1. LaY3Pd4O10 (Pm): GGA-PBEsol calculated band gap 1.29 eV
2. CuCdAs (P63mc): HSE06 hybrid DFT bulk modulus 64 GPa
3. Mg4SbPN6 (Cm): GGA-PBEsol hole mass (harmonic mean over directions) 1.388 m_e, shear modulus (Hill average) 67.98 GPa, Young's modulus (Hill average) 174.6 GPa, Poisson's ratio (Hill average) 0.284, longitudinal speed of sound in a polycrystal 7.715 km/s
4. PtSSe (C2/m), -1.2% biaxial strain in the (100) plane: HSE06+D3(BJ) volume 19.7 Å³ per atom
5. LaRu2In2B (P4/mmm): GGA-PBEsol bulk modulus 136 GPa
6. Cd2HgZnTe2SeS (Pmm2): GGA-PBEsol volume 28.6 Å³ per atom
7. CsCl-type CaO: HSE06 hybrid DFT (remark: doubtful: it includes the strain energy of another functional's geometry) formation energy -2.53 eV per atom [observed: CaO (Fm-3m): formation enthalpy = -635 kJ/mol (298 K, Kubaschewski thermochemical tables)]
8. V2MoFe (Fm-3m), on the lattice of V2CrFe: GGA-PBEsol lowest optical phonon at the zone centre (negative if imaginary) 273.8 cm⁻¹
9. ReAg8 (I4/mmm): vdW-DF2 net magnetic moment 0.29 μB per atom
10. Sc3YAl2N6 (P-3m1): r2SCAN meta-GGA mean electron effective mass 0.34 electron masses
11. NbNiCu2 (P4mm): HSE06 hybrid DFT density of states within about 0.2 eV of the Fermi level 0.460 states/eV per atom, mean Fermi velocity 4.714 10⁵ m/s, shear modulus (Hill average) 54.69 GPa, Young's modulus (Hill average) 147.1 GPa, elastic constant C11 222.5 GPa, elastic constant C12 122.8 GPa
12. CoPdSi2 (Pmc21), on the lattice of IrPdSi2: r2SCAN meta-GGA density of states within about 0.2 eV of the Fermi level 0.276 states/eV per atom